First-principles data

Compound & Symmetry & System & Functional & Remark & Result & observed \\
\hline
monoclinic tritin tetroxide & #14 & Fe_Sn center (3-fold site), 1/12 substitution & PBEsol & - & calculated largest energy gap near the Fermi level 0.687 eV; calculated E_LUMO − E_HOMO 0.687 eV & Sn3O4 (P21/c): band gap = 2.46 eV (powder, nanostructure, UV-vis diffuse reflectance) \\
monoclinic chromium titanium oxide Cr2TiO4 & #15 & Ga_Ti center, 1/4 substitution & r2SCAN & - & calculated largest energy gap near the Fermi level 0.425 eV; calculated E_LUMO − E_HOMO 0.000 eV & - \\
SrTiSi2O7 & Cmcm & - & DSH & - & calculated largest energy gap near the Fermi level 8.346 eV; calculated E_LUMO − E_HOMO 8.346 eV & - \\
rhombohedral calcium tin oxide & #148 & Cu_Sn center, 1/6 substitution & TM & - & calculated largest energy gap near the Fermi level 1.988 eV; calculated E_LUMO − E_HOMO 0.000 eV & undoped CaSnO3 (R-3): band gap = 4.4 eV (powder, optical absorption) \\
monoclinic SrVSi2O7 & #11 & - & PBEsol & doubtful: it relaxed to a cell whose proportions differ from the given one's by over 8% & calculated largest energy gap near the Fermi level 2.394 eV; calculated E_LUMO − E_HOMO 1.143 eV & - \\
PNF2 & Cmc21 & Ge substituting for N, 1 in 8 & CAM-B3LYP & doubtful & calculated largest energy gap near the Fermi level 4.770 eV & - \\
orthorhombic potassium niobium oxide & - & N_O center (5-fold site), 1/24 substitution & HSEsol & doubtful & calculated largest energy gap near the Fermi level 1.694 eV & - \\
monoclinic Hf2Sn2Ge4SO15 & #8 & distant pair & HSE12+SOC & - & calculated largest energy gap near the Fermi level 2.667 eV; calculated E_LUMO − E_HOMO 2.667 eV & - \\
tetragonal gallium aluminum arsenide GaAl3As4 & #121 & neutral V_As center, 32 atoms/cell & r2SCAN0 & doubtful & calculated largest energy gap near the Fermi level 0.990 eV; net spin magnetization integrated over the cell 0.500 μB; highest spin moment of any atom 0.049 μB & undoped Ga0.25Al0.75As (alloy, F-43m): band gap = 2.0 eV (300 K, indirect, Schottky barrier photoresponse) \\
rhombohedral gallium aluminum phosphide Ga6AlP7 & #160 & As_P center (site 3 of 7), 1/21 substitution & LDA & - & calculated largest energy gap near the Fermi level 1.447 eV; calculated E_LUMO − E_HOMO 1.447 eV & - \\
Li2MnBr5 & Cm & Ti substituting for Mn, 1 in 4 & r2SCAN & doubtful: the moment doesn't fit the electron count, so bands are partly filled on this k-mesh & calculated largest energy gap near the Fermi level 0.803 eV; calculated E_LUMO − E_HOMO 0.000 eV & - \\
FeGa3 & P42/mnm & Bi substituting for Ga (3-fold site), 1 in 24 & r2SCAN & - & calculated largest energy gap near the Fermi level 0.235 eV; calculated E_LUMO − E_HOMO 0.235 eV & - \\
Cs3RbAg2Bi2 & Pm & - & LDA & - & calculated largest energy gap near the Fermi level 0.538 eV; calculated E_LUMO − E_HOMO 0.538 eV & - \\
tetragonal cesium potassium sodium telluride CsKNa2Te2 & #99 & neutral Ne_i center, 24 atoms/cell & HSE06 & - & calculated largest energy gap near the Fermi level 2.704 eV; calculated E_LUMO − E_HOMO 2.704 eV & - \\
monoclinic gold oxide AuO & #14 & N_O center, 1/16 substitution & PBE0 & - & calculated largest energy gap near the Fermi level 1.601 eV; calculated E_LUMO − E_HOMO 1.601 eV; net spin magnetization integrated over the cell 1 μB; highest spin moment of any atom 0.663 μB & - \\
tetragonal Ge4Si & #141 & neutral V_Si center, 50 atoms/cell & r2SCAN+rVV10 & - & calculated largest energy gap near the Fermi level 0.318 eV; calculated E_LUMO − E_HOMO 0.000 eV & undoped Ge0.8Si0.2 (diamond, random alloy, Fd-3m): band gap = 0.85 eV (300 K) \\
rhombohedral intermetallic TaIrCoAl & #160 & neutral H_i center, 32 atoms/cell & HSE06 & - & calculated largest energy gap near the Fermi level 0.710 eV; calculated E_LUMO − E_HOMO 0.102 eV; net spin magnetization integrated over the cell 1 μB; highest spin moment of any atom 1.811 μB & - \\
orthorhombic copper metasilicate & #51 & Mg_Si center, 1/8 substitution & HSE06 & not the ground state & calculated largest energy gap near the Fermi level 1.641 eV; calculated E_LUMO − E_HOMO 1.160 eV; net spin magnetization integrated over the cell 6 μB; highest spin moment of any atom 0.755 μB & undoped CuSiO3 (dehydrated dioptase, R-3): band gap = 3.52 eV (powder, 300 K, UV-VIS reflectance) \\
hexagonal magnesium boron nitride & - & Pt_Mg center (3-fold site), 1/24 substitution & PBEsol & - & calculated largest energy gap near the Fermi level 0.738 eV; calculated E_LUMO − E_HOMO 0.000 eV & - \\
MgO & P3m1 & H substituting for O (site 4 of 6), 1 in 24 & PBEsol & - & calculated largest energy gap near the Fermi level 3.563 eV; calculated E_LUMO − E_HOMO 0.000 eV & undoped MgO (magnesia, Fm-3m): band gap = 7.8 eV \\
rhombohedral scandium indium gallium nitride Sc2InGaN4 & #160 & Hg_In center, 1/4 substitution & HSE06 & - & calculated largest energy gap near the Fermi level 1.364 eV; calculated E_LUMO − E_HOMO 0.000 eV; net spin magnetization integrated over the cell 1 μB; highest spin moment of any atom 0.157 μB & - \\
rhombohedral scandium indium nitride Sc2In3N5 & #160 & neutral V_In center (site 1 of 3), 30 atoms/cell & r2SCAN & - & calculated largest energy gap near the Fermi level 0.448 eV; calculated E_LUMO − E_HOMO 0.448 eV & - \\
tetragonal Cs2HfBrI5 & #107 & Cl_Br center, 1/4 substitution & HSE06 & - & calculated largest energy gap near the Fermi level 3.123 eV; calculated E_LUMO − E_HOMO 3.123 eV & - \\
rhombohedral BiFeO3 & R3c & - & B3LYP & - & calculated largest energy gap near the Fermi level 3.449 eV; calculated E_LUMO − E_HOMO 3.449 eV; highest spin moment of any atom 4.034 μB & ordered moment = 4.11 μB (rhombohedrally distorted perovskite, single crystal, for Fe) \\
niobium tin sulfide NbSn3S8 & - & Zr_Nb center in a sheet, 1/4 substitution & HSE06 & - & calculated largest energy gap near the Fermi level 0.703 eV; calculated E_LUMO − E_HOMO 0.000 eV & - \\
orthorhombic francium yttrium fluoride FrY2F7 & #65 & O_F center (site 2 of 3), 1/21 substitution & HSE06 & - & calculated largest energy gap near the Fermi level 3.935 eV; calculated E_LUMO − E_HOMO 3.600 eV; net spin magnetization integrated over the cell 1 μB; highest spin moment of any atom 0.899 μB & - \\
Mg2Zn5O7 & C2/m & Al substituting for Zn (site 1 of 3), 1 in 15 & HSE06 & - & calculated largest energy gap near the Fermi level 3.108 eV; calculated E_LUMO − E_HOMO 0.000 eV & - \\
monoclinic Ga2Al2AsSb3 & #6 & Te_As center (next to 1 Al and 3 Ga), 1/4 substitution & HSE06 & - & calculated largest energy gap near the Fermi level 1.035 eV; calculated E_LUMO − E_HOMO 0.000 eV & - \\
hexagonal zinc telluride & #181 & Cr_Zn center, 1/12 substitution & HSE12s & - & calculated largest energy gap near the Fermi level 1.027 eV; calculated E_LUMO − E_HOMO 1.027 eV; net spin magnetization integrated over the cell 4 μB; highest spin moment of any atom 3.814 μB & undoped ZnTe (F-43m): band gap = 2.26 eV (bulk) \\
triclinic NiTeO4 & #2 & neutral Te_Ni center, 36 atoms/cell & r2SCANh & doubtful: the moment doesn't fit the electron count, so bands are partly filled on this k-mesh & calculated largest energy gap near the Fermi level 1.013 eV; calculated E_LUMO − E_HOMO 0.000 eV; net spin magnetization integrated over the cell 2.25 μB; highest spin moment of any atom 1.707 μB & - \\
B1 gallium(III) nitride & - & Ge_Ga center, 1/27 substitution & HSE06 & - & calculated largest energy gap near the Fermi level 1.663 eV; calculated E_LUMO − E_HOMO 0.000 eV & undoped GaN (hexagonal): band gap = 3.4 eV (298 K, direct, approximate) \\
CdIn2SiAs4 & I-42m & neutral Cd-on-In antisite, 32-atom cell & HSE06 & - & calculated largest energy gap near the Fermi level 0.895 eV; calculated E_LUMO − E_HOMO 0.000 eV & - \\